Simulation summary

| Compound | Space group | Case | Theory | Remark | Result | experiment |
|---|---|---|---|---|---|---|
| AgIn$_2$ | R3m, No. 160 | under 1.5 GPa pressure | DFT (PBE) | - | atomic volume 23.0 Å3/atom | AgIn2 (I4/mcm) at ambient pressure: volume = 22.17 Å³/atom (diffraction) |
| ZnSiO3 | Imm2 | started as Cm | DFT (PBEsol) | - | atomic volume 8.8 Å3/atom | ZnSiO3 (C2/c): volume = 11.05 Å³/atom (diffraction) |
| CSi$_3$ | R3m, No. 160 | ε$_{biax}$ = -2.4% in the (0001) plane | MACE-MPA-0 (machine-learned potential) | - | atomic volume 14.2 Å3/atom | - |
| InGa$_3$Al$_2$P$_6$ | P$\bar{4}$m2, No. 115 | - | DFT (PBEsol) | - | atomic volume 21.0 Å3/atom | - |
| Cs$_2$AgYF$_6$ | Fm$\bar{3}$m, No. 225 | in the Cs$_2$NaYF$_6$ lattice | DFT-LDA | without LO-TO splitting | highest-frequency Γ mode without LO–TO splitting 569 cm-1 | - |
| cadmium tetraphosphide | P2$_1$/c, No. 14 | - | PET-MAD-S 1.6 (machine-learned potential) | - | atomic volume 20.7 Å3/atom | volume = 20.67 Å³/atom (diffraction) |
| Fe5Co4Ni | P4/mmm | - | DFT (PBE) | - | a-axis length 2.855 Å; unit cell dimension c 14.12 Å; mass density 8.275 g/cm³; mean nearest-neighbor separation 2.460 Å | - |
| Cs$_2$SnCoO$_3$ | Pnma, No. 62 | - | PBE+U | - | magnetic moment per atom 0.43 Bohr magnetons per atom | - |
| HfTa$_2$NbN$_4$ | P$\bar{6}$m2, No. 187 | ε$_{biax}$ = +2.4% in the (0001) plane | PET-OMat-S (machine-learned potential) | - | atomic volume 11.3 Å3/atom | - |
| B2 ScAg | - | - | DFT (PBEsol) | - | atomic volume 19.3 Å3/atom | volume = 19.86 Å³/atom (diffraction) |
| IrNiGeSi | Pmn2$_1$, No. 31 | - | PET-OMat-S (machine-learned potential) | - | lowest q = 0 optical phonon frequency ν$_{opt}$ (minus sign if imaginary) 83.03 cm-1 | - |
| CsBe$_2$BO$_3$F$_2$ | R32, No. 155 | under 5 GPa pressure | DFT-LDA | - | computed min. direct gap 6.497 eV | CsBe2BO3F2 (R32) at ambient pressure: optical gap = 8.23 eV (UV absorption edge) |
| InGa$_3$Se$_3$S | P3m1, No. 156 | under 4.5 GPa pressure | PBEsol+D3(BJ) | - | atomic volume 21.5 Å3/atom | - |
| AlIn3PAs3 | Pm | at 3 GPa | DFT (PBE) | - | electron effective mass m* 0.04 m0 | - |
| Mo2Rh3 | P-3m1 | at 5 GPa | WC | - | mean density of states in a window of roughly ±0.2 eV centred on E$_F$ 1.285 states/eV per atom | - |
| Sr2LaNi3O7 | Pmm2 | - | PBE+U | - | atomic volume 13.6 Å3/atom | - |
| Pb$_2$TiSnO$_6$ | Amm2, No. 38 | - | MS2 | - | electron effective mass m* 0.38 m0 | - |
| Li$_2$Pt | P6/mmm, No. 191 | in the Li$_2$Zn lattice | PET-OMat-S (machine-learned potential) | - | stiffness matrix element C44 7.56 GPa; ν$_H$ 0.312 | - |
| Ga$_3$B$_3$N$_5$As | P3m1, No. 156 | - | DFT-LDA | doubtful: it includes the strain energy of another functional's geometry | formation energy per atom 0.28 eV per atom | - |
| L10 CoPd | - | ferromagnetic configuration | DFT (r2SCAN) | - | magnetic moment per atom 1.19 Bohr magnetons per atom | CoPd (phase not stated): saturation moment per atom = 1.16 μB |
| BaSrNb$_2$O$_6$ | P4/mmm, No. 123 | under 10 GPa pressure | DFT (r2SCAN) | - | a-axis length 4.005 Å; unit cell dimension c 8.004 Å; mass density 6.556 g/cm³; mean nearest-neighbor separation 2.158 Å; minimum first-shell distance around Nb 1.975 Å; maximum distance from Nb to its first-shell neighbors 2.027 Å | - |
| Cu2InScO4 | P2/m | - | revPBE | doubtful: it includes the strain energy of another functional's geometry | formation energy per atom -1.61 eV per atom | - |
| tungstic oxide | Cmcm, No. 63 | under uniaxial strain of -3% in the [100] direction | DFT (PBE) | doubtful | lowest q = 0 optical phonon frequency ν$_{opt}$ (minus sign if imaginary) -66.42 cm-1 | - |
| SbB$_3$O$_6$ | C2, No. 5 | - | DFT (PBEsol) | doubtful | hole effective mass (harmonic mean over directions) 2.459 m0 | - |
| PdNi$_2$ | Immm, No. 71 | +1.5% uniaxial deformation along [001], cell otherwise fixed | DFT (PBE) | - | mean density of states in a window of roughly ±0.2 eV centred on E$_F$ 1.721 states/eV per atom; mean carrier speed at the Fermi energy 2.292 10⁵ m/s; spin polarization near the Fermi level -82.55 %; maximum spin magnetic moment on a single atom 0.814 μB; energy relative to the unstrained structure 1.847 meV/atom | - |
| AuYH4 | Cmmm | - | DFT (PBE) | doubtful: it includes the strain energy of another functional's geometry | formation energy per atom -0.15 eV per atom | - |
| TaMoSe4 | - | sheet | rev-vdW-DF2 | - | work function 5.62 eV | - |
| lithium gallium oxide | P3m1, No. 156 | - | MACE-MPA-0 (machine-learned potential) | - | atomic volume 11.2 Å3/atom | LiGaO2 (Pna21): volume = 10.75 Å³/atom (diffraction) |
| NiAs-type AuSn | - | - | DFT (r2SCAN) | - | lowest q = 0 optical phonon frequency ν$_{opt}$ (minus sign if imaginary) 49.19 cm-1 | - |
| Si$_7$C | P$\bar{4}$3m, No. 215 | - | DFT (PBEsol) | - | a-axis length 5.162 Å; mass density 2.519 g/cm³; mean nearest-neighbor separation 2.122 Å | - |
| silicon diselenide | I$\bar{4}$2d, No. 122 | in the SiS$_2$ lattice | rev-vdW-DF2 | - | electron effective mass m* 0.38 m0 | - |
| Ni$_2$NH | P$\bar{4}$m2, No. 115 | - | revTPSS | - | mean carrier speed at the Fermi energy 1.771 10⁵ m/s | - |